First-principles data

r²SCAN gives orthorhombic BaWCu$_2$ in Pmma, orthorhombic a volume per atom of 23.0 Å³/atom.
r2SCAN+rVV10 gives ZrNSe in P21/m a volume per atom of 20.2 Å³/atom.
r2SCAN+rVV10 predicts that orthorhombic ZrAsF in Pnma, orthorhombic has a volume per atom of 16.1 Å³/atom.
r2SCAN+rVV10 gives monoclinic MgBeTe$_2$ in P2/m, monoclinic a volume per atom of 24.6 Å³/atom.
r²SCAN predicts that orthorhombic MgTiNb$_2$ in Ibam, orthorhombic has a volume per atom of 18.9 Å³/atom.
r²SCAN gives antiperovskite La$_3$AlN in Pm$\bar{3}$m, cubic a volume per atom of 26.6 Å³/atom.
r2SCANh gives tetragonal MgGa$_2$Te$_4$ in I$\bar{4}$, tetragonal a volume per atom of 32.5 Å³/atom.
r²SCAN gives monoclinic MgGa$_2$GeN$_4$ in Pc, monoclinic a volume per atom of 11.5 Å³/atom.
r²SCAN gives monoclinic Tl$_4$Ca$_3$O$_9$ in Cm, monoclinic a volume per atom of 14.0 Å³/atom.
r²SCAN predicts that triclinic Ba$_2$Sr$_2$BeO$_5$ in P$\bar{1}$, triclinic has a volume per atom of 16.3 Å³/atom.
r2SCAN+rVV10 predicts that triclinic CaLaThB$_3$N$_6$ in P$\bar{1}$, triclinic has a volume per atom of 12.1 Å³/atom.
r2SCAN+rVV10 gives monoclinic ZnSn$_2$Sb$_2$ in C2/m, monoclinic a volume per atom of 31.9 Å³/atom.
r2SCAN+U+rVV10 gives tetragonal Ta$_2$MoO$_7$ in P4/mmm, tetragonal a volume per atom of 12.8 Å³/atom.
r²SCAN predicts that orthorhombic ScNi$_2$Al in Pnma, orthorhombic has a volume per atom of 14.5 Å³/atom.
r2SCAN+rVV10 predicts that CsCe(BO3)(CO3) in Cc has a volume per atom of 14.4 Å³/atom.
r²SCAN gives orthorhombic Mn$_2$Fe$_2$Ir$_2$AlB$_2$ in Cmmm, orthorhombic a volume per atom of 11.2 Å³/atom.
r²SCAN gives trigonal AlTiN in P3m1, trigonal a volume per atom of 12.3 Å³/atom.
r2SCAN+rVV10 predicts that CmPS3 in I-42m has a volume per atom of 23.1 Å³/atom.
r2SCAN+rVV10 gives orthorhombic YPtTiTe$_5$ in Pmmn, orthorhombic a volume per atom of 29.0 Å³/atom.
HSE06+D3 gives orthorhombic MnTiTe$_2$ in Pbcn, orthorhombic a volume per atom of 23.0 Å³/atom.
r²SCAN predicts that tetragonal Mn$_2$NiGa in I4/mmm, tetragonal has a volume per atom of 13.0 Å³/atom.
r²SCAN predicts that MgZnHfGeO6 in P21/c (no spin) has a volume per atom of 12.2 Å³/atom.
r²SCAN gives triclinic CuIn$_3$Si$_2$ in P$\bar{1}$, triclinic a volume per atom of 22.3 Å³/atom.
r2SCAN+rVV10 gives Ag5PO4 in P-1 a volume per atom of 14.3 Å³/atom.
r²SCAN predicts that tetragonal TaNbPd in P4/nmm, tetragonal has a volume per atom of 16.9 Å³/atom.
r²SCAN predicts that orthorhombic Be$_4$Si$_2$O$_7$(OH)$_2$ in Cmc2$_1$, orthorhombic has a volume per atom of 8.9 Å³/atom. In the lab, it shows a volume of 8.94 Å³/atom (diffraction).
r²SCAN predicts that orthorhombic Cu$_3$RuO$_4$ in Cmmm, orthorhombic has a volume per atom of 12.7 Å³/atom.
r2SCAN+rVV10 gives monoclinic PtVSbS$_6$ in P2$_1$/m, monoclinic a volume per atom of 20.3 Å³/atom.
r2SCAN+rVV10 gives monoclinic TaNbGe$_2$As$_6$ in Cm, monoclinic a volume per atom of 20.3 Å³/atom.
r2SCAN+rVV10 predicts that orthorhombic Zn$_3$Bi in Cmcm, orthorhombic has a volume per atom of 20.4 Å³/atom.
r2SCAN+U predicts that triclinic Ni$_2$WO$_5$ in P$\bar{1}$, triclinic has a volume per atom of 10.5 Å³/atom.
r2SCAN+rVV10 gives monoclinic AlO(NO$_3$) in P2$_1$/c, monoclinic a volume per atom of 11.1 Å³/atom.